Computed values

r²SCAN+rVV10 gives KSn4S8 (#12) a calculated VBM–CBM gap of 0.43 eV.
HSE06 hybrid DFT gives Rb3SeS2 (#71) a calculated VBM–CBM gap of 2.29 eV.
HSE06 hybrid DFT gives GdCuCr4S8 (#216) a calculated VBM–CBM gap of 2.11 eV.
r2SCAN meta-GGA predicts that Nb3V2Ge (#1) has a calculated VBM–CBM gap of 0.00 eV.
HSE06 hybrid DFT gives B28C3 (#1) a calculated VBM–CBM gap of 2.31 eV.
r²SCAN+rVV10 gives Pt2Te3 (P-3m1) a calculated VBM–CBM gap of 0.00 eV.
HSE06 hybrid DFT gives marcasite-type OsP2 a calculated VBM–CBM gap of 1.42 eV. Experiment gives it a band gap of 1.13 eV (powder, 298 K, diffuse reflectance).
r2SCAN meta-GGA predicts that La3O4 (#164) has a calculated VBM–CBM gap of 0.50 eV.
r²SCAN+rVV10 gives ZrWS5 (#31) a calculated VBM–CBM gap of 0.16 eV.
r2SCAN meta-GGA predicts that TiPtCu2 (#62) has a calculated VBM–CBM gap of 0.00 eV.
r2SCAN meta-GGA gives Sr5As2S2 (Pnma) a calculated VBM–CBM gap of 0.82 eV.
HSE06 hybrid DFT gives Ra2Sb2Te3 (#166) (remark: without spin-orbit coupling) a calculated VBM–CBM gap of 0.00 eV.
r2SCAN meta-GGA gives NbV6W2 (P-3m1) a calculated VBM–CBM gap of 0.00 eV.
HSE06 hybrid DFT predicts that Cu3In2Ga3P2S6 (#217) has a calculated VBM–CBM gap of 1.88 eV.
HSE06 hybrid DFT predicts that CsPbBi (#62) has a calculated VBM–CBM gap of 1.09 eV.
r²SCAN+rVV10 predicts that YCr2As3 (Cmcm) has a calculated VBM–CBM gap of 0.00 eV.